First-principles data

At the LDA level, ScGe2SbSe5 (P3m1, #156) (remark: doubtful) shows an electron effective mass of 0.57 electron masses.
According to PBEsol, In3AlGa2P6 (P31m, #157) (-2% biaxial strain parallel to (0001)) (remark: doubtful) has an electron effective mass of 0.32 electron masses.
At the LDA level, Zr2GeO3 (P-6m2, #187) shows a formation energy of -2.34 eV per atom.
At the HSE06@PBE level, ordered Ta1.5Nb0.5O5 (P4mm, #99) shows a calculated band gap of 3.18 eV.
According to HSEsol, AlN has a calculated band gap of 5.37 eV. In the lab, it shows a band gap of 6.2 eV (wurtzite, 298 K).
At the PBEsol level, tetragonal SrSnO3 (I4/mcm, #140) (under uniaxial strain of +2.25% in the [001] direction) (remark: doubtful) shows a hole mass (harmonic mean over directions) of 1.603 m_e.
At the LDA level, ordered TaWS3.5Se0.5 (P3m1, #156) shows a density of states within about 0.4 eV of the Fermi level of 0.326 states/eV per atom.
At the PBEsol+D3(BJ) level, Al3NP2 (P3m1, #156) shows a formation energy of -0.59 eV per atom.
At the PW91 level, ordered Sn0.1875Si0.3125Ge0.5 (Pmm2, #25) shows a formation energy of 0.07 eV per atom.
According to rigid-ion Morse (force field), tetragonal BaTiO3 (P4mm) (-1% biaxial strain in the (001) plane) (remark: doubtful) has a lowest optical phonon at the zone centre (negative if imaginary) of 193.7 cm⁻¹.
According to BLYP, an atomically thin sheet of TiSSe (+1.2% in-plane biaxial strain) (remark: doubtful) has an electron affinity of 5.04 eV.
At the PET-OMat-S (machine-learned potential) level, ordered TiSi0.75Ge0.25 (P2/m, #10) (+1% biaxial strain parallel to (001)) shows an energy relative to the unstrained cell of 1.453 meV/atom and a mean in-plane stress, positive in tension of 1.475 GPa.
According to revPBE, YSeH (P-6m2, #187) (+1.5% equibiaxial strain in (0001), other strain components zero) has an electron effective mass of 0.28 electron masses.
At the LAK level, PdPtNi6 (P4/mmm) (remark: doubtful: it includes the strain energy of another functional's geometry) shows a formation energy of -0.01 eV per atom.
According to r2SCANh, Cd2HfSnO6 (P4/m, #83) has a calculated smallest direct gap of 2.697 eV.
According to r2SCAN, Mo5Ge3 (I4/mcm) (+0.8% biaxial strain in the (001) plane) has a density of states within about 0.4 eV of the Fermi level of 0.606 states/eV per atom, an energy relative to the unstrained cell of 2.705 meV/atom and a mean in-plane stress, positive in tension of 3.539 GPa.
At the PBE+D3(BJ) level, TaSbCl (P3m1) (at 6 GPa) shows a lattice constant a of 3.092 Å, a lattice constant c of 7.120 Å, a density of 9.524 g/cm³, a mean distance to the nearest neighbour of 2.645 Å, a shortest distance from Sb to its first shell of neighbours of 2.934 Å and a longest distance from Sb to its first shell of neighbours of 3.092 Å.
At the SevenNet-0 (machine-learned potential) level, Ga2AlNP2 (Imm2, #44) (remark: without LO-TO splitting) shows a highest zone-center phonon of 433 cm⁻¹.
At the WC level, AgNiAsI (R3m, #160) shows a calculated band gap of 0.00 eV.
At the PBE level, rock salt CdS (Fm-3m, #225) shows a shear modulus (Hill average) of 33.97 GPa, a Young's modulus (Hill average) of 88.19 GPa, an energy relative to the wurtzite structure of 140.9 meV/atom, a Poisson's ratio (Hill average) of 0.298 and a longitudinal speed of sound in a polycrystal of 4.510 km/s. In experiments on CdS (P63mc), the Young's modulus is 42 GPa, the Poisson's ratio is 0.38 and the longitudinal speed of sound is 4.5 km/s (single crystal, 300 K, piezoelectrically active mode). In experiments on CdS (hexagonal, P63mc), the shear modulus is 15 GPa (293 K, polycrystal average from single-crystal data).
According to PBEsol, an atomically thin sheet of CdMnCl4 (uniaxial ΔL/L_0 = -1% along the in-plane direction orthogonal to a shortest lattice vector) has a lattice constant a of 3.727 Å, a lattice constant b of 6.402 Å, a mean distance to the nearest neighbour of 2.533 Å, a height between the outermost atoms of 2.858 Å, a shortest distance from Cd to its first shell of neighbours of 2.610 Å and a longest distance from Cd to its first shell of neighbours of 2.613 Å.
According to r2SCAN, MgSiN2 (P-6m2, #187) has a density of states within about 0.2 eV of the Fermi level of 0.552 states/eV per atom and a mean Fermi velocity of 2.025 10⁵ m/s.
At the WC level, Th2Sn (I4/mcm, #140) shows a density of states within about 0.2 eV of the Fermi level of 0.815 states/eV per atom.
At the PBEsol level, CsCr2P2 (I4/mmm, #139) shows a volume of 22.3 Å³ per atom.
At the r2SCAN level, VMoS4 (C2/m, #12) shows a calculated band gap of 0.00 eV.
According to GLLB-SC, Li2GeTeO6 (R3, #146) (-0.5% biaxial strain parallel to (11-20)) has a calculated smallest direct gap of 3.606 eV. As measured, unstrained Li2GeTeO6 (R3) has a band gap of 4.65 eV (powder, diffuse reflectance).
According to revTPSS, ZrMoN2 (P-3m1, #164) has a density of states within about 0.2 eV of the Fermi level of 0.297 states/eV per atom and a mean Fermi velocity of 3.678 10⁵ m/s.
At the LAK level, Ti2HfMoSi4 (Pmm2, #25) (under 4 GPa pressure) (remark: doubtful) shows a density of states within about 0.2 eV of the Fermi level of 0.496 states/eV per atom.
At the PW91 level, PbFe2SnO6 (R3, #146) shows an electron effective mass of 0.99 electron masses.
At the r2SCAN level, SnGePb6 (P-42m) (+1.5% biaxial strain in the (001) plane, other dimensions held) shows a mean distance to the nearest neighbour of 2.892 Å, a shortest distance from Pb to its first shell of neighbours of 2.827 Å and a longest distance from Pb to its first shell of neighbours of 3.016 Å.
At the PBE level, 6R-CaSi2 (initial space group R-3m, form 2) shows a density of states within about 0.2 eV of the Fermi level of 0.171 states/eV per atom.
According to SevenNet-l3i5 (machine-learned potential), SbAs (R3m) (+3% shear strain between [11-20] and [0001]) has an energy relative to the unstrained cell of 1.554 meV/atom and a shear stress of 0.619 GPa.